First-principles data

YCuTe$_{2}$ [P$\bar{3}$m1, No. 164] | SCAN | formation energy -0.92 eV per atom
Cd5Zn [P-6m2], on the lattice of Mg5Zn | LDA | density of states within about 0.2 eV of the Fermi level 0.344 states/eV per atom
InAuSb2 [P-4m2] | HSE06 | formation energy 0.02 eV per atom
Be$_{2}$RuH$_{6}$ [Fm$\bar{3}$m, No. 225] | PBEsol (remark: doubtful) | mean electron effective mass 0.67 electron masses
Ba$_{3}$Sr$_{3}$SSe$_{3}$Te$_{2}$ [Cm, No. 8] | EV93 (remark: doubtful) | mean electron effective mass 0.45 electron masses
Ba$_{2}$InO$_{3}$Br [P4/nmm, No. 129], ε$_{biax}$ = -2% in the (001) plane | r2SCAN | lattice constant a 4.175 Å | lattice constant c 16.01 Å | density 6.157 g/cm³ | mean distance to the nearest neighbour 2.428 Å | shortest distance from In to its first shell of neighbours 2.100 Å | longest distance from In to its first shell of neighbours 2.122 Å
NaLiTe [P4/nmm, No. 129] | mBEEF | volume 24.1 Å³ per atom [observed: NaLiTe (Pnma): volume = 25.07 Å³/atom (diffraction)]
W$_{2}$MoNi [P4/mmm, No. 123] | PBEsol | resistivity at 300 K 13.9 μΩ cm
AgTl$_{3}$As$_{2}$Se$_{2}$ [P$\bar{4}$m2, No. 115] | PBEsol | bulk modulus 47 GPa
Al5P3As2 [C2] | r2SCAN (remark: without LO-TO splitting) | highest zone-center phonon frequency 431 cm⁻¹
CaZn2P2 [P-3m1], +3% biaxial strain in the (0001) plane, other dimensions held | PBEsol | mean distance to the nearest neighbour 2.566 Å | shortest distance from Zn to its first shell of neighbours 2.468 Å | longest distance from Zn to its first shell of neighbours 2.504 Å
MnReRh4Al6 [I4/mmm] | PET-OMat-S (machine-learned potential) | transverse speed of sound in a polycrystal 3.374 km/s | elastic Debye temperature 468.0 K
LiCuInAlTe$_{3}$S [P1, No. 1] | PET-OMAD-S+D3(BJ) (machine-learned potential) | volume 25.6 Å³ per atom
HfZrLi$_{2}$ [P4mm, No. 99] | MACE-MPA-0 (machine-learned potential) | volume 21.3 Å³ per atom
2H-SnS2 [P-3m1] | HSE06+D3(BJ) | calculated band gap 2.21 eV [observed: band gap = 2.2 eV (2H, indirect)]
S (sulfur) [C222$_{1}$, No. 20] | HSE06+D3 | lattice constant a 5.418 Å | lattice constant b 8.520 Å | lattice constant c 4.854 Å | density 1.901 g/cm³ | mean distance to the nearest neighbour 2.004 Å | shortest distance from S to its first shell of neighbours 2.004 Å [observed: S (S8 molecular solid, Fddd): density = 2.07 g/cm³ (298 K)]
BeIn$_{2}$SiN$_{4}$ [I$\bar{4}$2m, No. 121] | HSE06 | mean electron effective mass 0.24 electron masses
NbRu$_{3}$Si$_{4}$ [R3, No. 146] | MACE-MPA-0 (machine-learned potential) | volume 13.7 Å³ per atom
LuOF [R-3m] | r2SCAN | highest zone-centre vibration of the computed cell 585.9 cm⁻¹
Ga$_{3}$BP$_{3}$Sb [Amm2, No. 38] | r2SCAN+D3(BJ) | volume 19.5 Å³ per atom
AlGaTe$_{2}$ [P4/mmm, No. 123] | HSE06 (remark: doubtful) | energy of mixing from GaTe and AlTe in the Fm-3m structure -16.43 meV/atom
In$_{2}$O$_{3}$ (indium oxide) [R3m, No. 160] | SCAN+rVV10 | volume 13.3 Å³ per atom [observed: In2O3 (R-3c): volume = 12.61 Å³/atom (diffraction)]
TaV$_{2}$C$_{3}$ [P$\bar{6}$m2, No. 187] | PBEsol | bulk modulus 296 GPa
Ti7VC4 [R3m] | MACE-MPA-0 (machine-learned potential) | formation energy -0.64 eV per atom
RbCN [Pmmn, No. 59] | AK13 | mean electronic relative permittivity 1.855 | long-wavelength refractive index (mean over directions) 1.362
NaLi2AuI4 [I-42m] | PBEsol | elastic constant C13 16.50 GPa | elastic constant C33 19.57 GPa | elastic constant C44 5.77 GPa | Poisson's ratio (Hill average) 0.406 | longitudinal speed of sound in a polycrystal 2.243 km/s | transverse speed of sound in a polycrystal 0.891 km/s
double perovskite Ba$_{2}$HoSbO$_{6}$, ε$_{biax}$ = -3% in the (001) plane | PET-OMat-S (machine-learned potential) (remark: not the ground state) | energy relative to the unstrained cell 27.60 meV/atom | mean in-plane stress, positive in tension -10.28 GPa
GaAl$_{4}$N$_{5}$ [Immm, No. 71], -3% strain applied along the [010] axis | PBEsol | lowest optical phonon at the zone centre (negative if imaginary) 151.9 cm⁻¹ | mean lattice thermal conductivity at 300 K 29.45 W/(m K) | mean lattice thermal conductivity at 300 K with a single isotope of each element 29.64 W/(m K)
Ga$_{2}$SeS [P3m1, No. 156] | HSE06+D3(BJ) | lowest optical phonon at the zone centre (negative if imaginary) 24.53 cm⁻¹
HgMg$_{3}$SeTe$_{3}$ [Amm2, No. 38] | PBEsol | transverse speed of sound in a polycrystal 1.620 km/s | elastic Debye temperature 171.4 K
MgCd$_{3}$TeS$_{2}$Se [Pm, No. 6] | r2SCAN+D3(BJ)-ATM (remark: doubtful: it includes the strain energy of another functional's geometry) | formation energy -0.90 eV per atom
SrCa$_{3}$Ru$_{4}$P$_{4}$ [I4mm, No. 107] | r2SCAN | formation energy -0.93 eV per atom